| Crystal | Symmetry | Case | Method | Volume [Å³/atom] | experimental value |
|---|---|---|---|---|---|
| Pt | R-3m | +1% biaxial strain in the (0001) plane | TM | 15.2 | unstrained Pt (Fm-3m): volume = 15.09 Å³/atom (diffraction) |
| rock-salt CdO | - | - | HSE06 | 13.2 | volume = 12.94 Å³/atom (diffraction) |
| trigonal BiIn₅Ag₂Ni₂ | No. 156 | external pressure of 2 GPa | PBEsol | 20.1 | - |
| KCO2H | Cmcm | +2% biaxial strain in the (100) plane | r²SCAN | 14.0 | - |